crystal  space group  case  theory  remark  result  experimental value
C6Cl2N2S4  P21/c  +1.2% biaxial strain in the (001) plane  r2SCAN+D4  -  atomic volume 17.1 Å^3/atom  unstrained C6Cl2N2S4 (P21/c): volume = 16.90 Å³/atom (293 K, diffraction)
half-Heusler ZrPtPb  -  -  PET-OMAD-S (machine-learned potential)  -  VRH shear modulus G 55.37 GPa; isotropic Young's modulus in the Voigt–Reuss–Hill (VRH) scheme 145.5 GPa; elastic stiffness c11 191.2 GPa; elastic stiffness c12 99.53 GPa; elastic stiffness c44 62.83 GPa; polycrystalline Poisson's ratio ν (Hill average) 0.314  -
Si3As4  P-43m  -1.5% uniaxial strain along [111]  DFT (r2SCAN)  without LO-TO splitting  maximum zone-center phonon frequency (no LO-TO splitting) 436 cm⁻¹  -
TiPtGe2  Pmc21  +1.5% uniaxial strain along [010]  DFT (PBEsol)  -  calculated band gap 0.00 eV  -
In5P2As3  I-4m2  -  DFT (PBEsol)  -  min. optical phonon freq. at Γ (imag. as negative) 41.55 cm⁻¹  -
Bi2 O1 Sr5 Te1  P4/mmm, No. 123  P = 4.5 GPa  PET-OMat-S (machine-learned potential)  -  atomic volume 30.7 Å^3/atom  -
MgTa2O6  P42/mnm  +3% uniaxial strain along [110]  DFT (PBEsol)  -  me* 1.59 m_0  -
As2 In3 N1  Imm2, No. 44  -  DFT (r2SCAN)  -  formation enthalpy -0.19 eV per atom  -